Calculated properties

We ran r²SCAN0 on hcp Co (P63/mmc) and found that its spin contribution to the Co magnetic moment is 2.37 Bohr magnetons. Measurements on Co (P63/mmc) find an ordered moment of 1.71 μB (powder, for Co).

We ran BLYP on monoclinic Hg3Bi2S2Cl8 (C2/m, No. 12) and found that its volume per atom is 31.1 Å³ per atom. Experiment gives it a volume of 26.40 Å³/atom (293 K, diffraction).

We ran r²SCAN0 on ferroelectric NaNO2 and found that its enthalpy of formation is -0.89 eV atom⁻¹. When NaNO2 (Imm2) is measured, the formation enthalpy is -358.7 kJ/mol (298 K).

When LBO (LiB3O5) (Pna21) is calculated with BLYP, the length of lattice vector a is 8.569 Å, the b-axis lattice constant is 7.437 Å and the c is 5.300 Å. Experiment gives LiB3O5 (Pna21) a = 8.452, b = 7.387, c = 5.202 Å (148 K, diffraction, on the paper's own axes).